First-principles data

orthorhombic CsHgSe₃Y [Cmcm, No. 63] was studied in DFT (PBEsol), where its volume equals 31 Å³/atom. Measurements on it find a volume of 30.65 Å³/atom (153 K, diffraction). cubic CoNi₂Rh [Fm3̄m, No. 225] was studied in DFT (PBEsol), where its volume equals 11 Å³/atom.